hexagonal FeInO3 (P63/mmc): calculated and measured properties

Volume. Calculations give 11.45 Å³/atom with HSEsol, 11.64 Å³/atom with r2SCAN+rVV10, 12.43 Å³/atom with MACE-MPA-0 (machine-learned potential), 11.73 Å³/atom with r2SCAN+U+rVV10, 11.82 Å³/atom with r2SCAN+U, 12.06 Å³/atom with PBE, 12.29 Å³/atom with PW91, 11.67 Å³/atom with r2SCANh, 11.73 Å³/atom with HSE06 and 11.74 Å³/atom with r2SCAN. Experiment gives 11.67 Å³/atom (296 K, diffraction).

Lattice constant a. Calculations give 3.387 Å with PBE. Experiment gives 3.326 Å (298 K, synchrotron X-ray powder diffraction) and 3.327 Å (296 K, diffraction).

Lattice constant c. Calculations give 12.23 Å with PBE. Measurements give 12.175 Å (296 K, diffraction).